Simulation summary

ordered In0.5Ga0.5N (P3m1) / HSE06@PBE / computed Eg: 1.35 eV; vs measured: In0.5Ga0.5N (alloy, wurtzite, P63mc): band gap 1.75 eV (film, 295 K, optical absorption)
TlGaSeTe (Fmmm), +1.6% uniaxial strain along [100] / DFT-PBEsol / a-axis length: 6.704 angstrom / b: 11.34 angstrom / lattice parameter c: 11.66 angstrom / density ρ: 7.201 g/cm3 / ⟨dNN⟩: 2.732 angstrom / min. Se–1NN distance: 2.461 angstrom
Nb6BC3 (Amm2) / r²SCAN+SOC / computed Eg: 0.00 eV
Mg7La (P4/mmm), (001) in-plane biaxial strain of +2% / DFT-r2SCAN / total density of states (TDOS) at EF: 0.525 states/eV per atom / E(ε) − E(0): 3.592 meV/atom / mean biaxial stress (tension positive): 1.147 GPa
Cu2NF (P-4m2) / DFT-PBEsol / density of electronic states g(E) within roughly 0.2 eV on either side of the Fermi level: 0.336 states/eV per atom / Fermi velocity averaged over the Fermi surface: 3.441 10⁵ m/s
ScGaTe3 (P3m1) / r²SCAN+D3(BJ) / density ρ: 5.186 g/cm3 / ⟨dNN⟩: 2.747 angstrom / a-axis length: 4.158 angstrom / lattice parameter c: 10.64 angstrom / average distance from the Ga site to its 6 nearest neighbors: 2.868 angstrom
AlSc5GaN7 (Cm) / DFT (LDA) (remark: doubtful: it includes the strain energy of another functional's geometry) / ΔEf: -1.95 eV per atom
Mg2CdZnSe4 (P4/mmm) / SevenNet-l3i5 (machine-learned potential) / GH: 30.35 GPa / VRH Young's modulus: 78.90 GPa / c11: 104.4 GPa / c12: 47.51 GPa / c13: 45.69 GPa / c33: 105.3 GPa